Calculated properties

Within optB88-vdW, cubic SrF2 is found to have a hole mass (harmonic mean over directions) of 2.235 m_e.
rock salt SrTe (at 0.5 GPa) was studied in PBE, where its volume equals 37 Å³/atom.
Within PBEsol, Si4Ge3C [#215] is found to have a formation energy of 0.2 eV/atom.
L12 Pt3Sn [Pm-3m] (at 4 GPa) was studied in PBE, where its density of states within about 0.2 eV of the Fermi level equals 0.297 states/eV per atom and its mean Fermi velocity equals 3.026 10⁵ m/s.
Within PBEsol, LaZn5 [#191] is found to have a volume of 17 Å³/atom. When it is measured, the volume is 18.36 Å³/atom (296 K, diffraction).
BaF2 [#225] (lattice fixed to that of PbF2) was studied in PBEsol, where its hole mass (harmonic mean over directions) equals 2.823 m_e.
Within PET-OMAD-S (machine-learned potential), alpha-Ta2C (at 3 GPa) is found to have a volume of 13 Å³/atom. Experimentally, Ta2C (P-3m1) at ambient pressure has a volume of 13.77 Å³/atom (293 K, diffraction).
Within PBEsol, wurtzite ZnO [P63mc] (+2.25% biaxial strain in the (0001) plane) is found to have a hole mass (harmonic mean over directions) of 0.398 m_e, an energy relative to the unstrained cell of 6.778 meV/atom and a mean in-plane stress, positive in tension of 4.608 GPa. In experiments on unstrained ZnO (wurtzite, P63mc), the hole mass is 0.59 m_e (single value).
alpha-LiGaO2 was studied in GW (G0W0@PBE), where its calculated band gap equals 6.1 eV. In experiments on LiGaO2 (Pna21), the band gap is 5.6 eV (powder, optical band gap).
Within LDA, half-Heusler ScNiSb [#216] is found to have a volume of 18 Å³/atom.
Within PBEsol, InAl3As4 [#215] is found to have a bulk modulus of 68 GPa.
Within PBEsol, Ta3Ru2W [#123] is found to have a bulk modulus of 269 GPa.
InGaN2 [#115] ((110) in-plane biaxial strain of +1%) was studied in GFN1-xTB (tight binding), where its energy relative to the unstrained cell equals 1.074 meV/atom and its mean in-plane stress, positive in tension equals 1.153 GPa.
Pt2Al3 [#164] was studied in EAM (force field), where its volume equals 16 Å³/atom.
Within PBEsol, ε-FeSi (at 8 GPa) is found to have a lattice constant a of 4.361 Å, a density of 6.722 g/cm³, a mean distance to the nearest neighbour of 2.242 Å, a shortest distance from Fe to its first shell of neighbours of 2.242 Å, a longest distance from Fe to its first shell of neighbours of 2.676 Å and a change in volume of -3.046 %. When FeSi (P213) at ambient pressure is measured, a = 4.483 Å. When FeSi (cubic, P213) at ambient pressure is measured, the density is 6.09 g/cm³.
B6P [#166] was studied in LDA, where its volume equals 8 Å³/atom.
Within r2SCAN, TiHfCN [#123] is found to have a phonon-limited resistivity at 300 K of 16 μΩ cm.
Within HSE06@PBE, GaAl2PAs2 [#156] is found to have a calculated band gap of 1.9 eV.
Within PBEsol, NaInSe2 [#166] (at 2 GPa) is found to have a shear modulus (Hill average) of 28.93 GPa, a Young's modulus (Hill average) of 73.05 GPa, an elastic constant C11 of 101.8 GPa, an elastic constant C12 of 35.99 GPa and an elastic constant C13 of 30.94 GPa.
TiWAlC [#187] (lattice fixed to that of HfWAlC) was studied in PBEsol, where its density of states within about 0.2 eV of the Fermi level equals 0.516 states/eV per atom.
GaAlSb2 [#115] was studied in r2SCAN, where its volume equals 29 Å³/atom.
SrGaSnH [P3m1] was studied in PBEsol, where its calculated smallest direct gap equals 0.606 eV.
Within PBEsol, CsAu [#221] is found to have a lattice constant a of 4.150 Å, a density of 7.664 g/cm³, a mean distance to the nearest neighbour of 3.594 Å, a shortest distance from Au to its first shell of neighbours of 3.594 Å and a longest distance from Au to its first shell of neighbours of 3.594 Å. Experiment gives CsAu (Pm-3m) a = 4.263 Å (CsCl type) and a density of 7.065 g/cm³ (CsCl type).
Within r2SCAN, ZrNi2Al [Fm-3m] is found to have a calculated band gap of 0.0 eV. In the lab, ZrNi2Al (Fm-3m) shows a band gap of 0 eV (Heusler, a metal, no gap).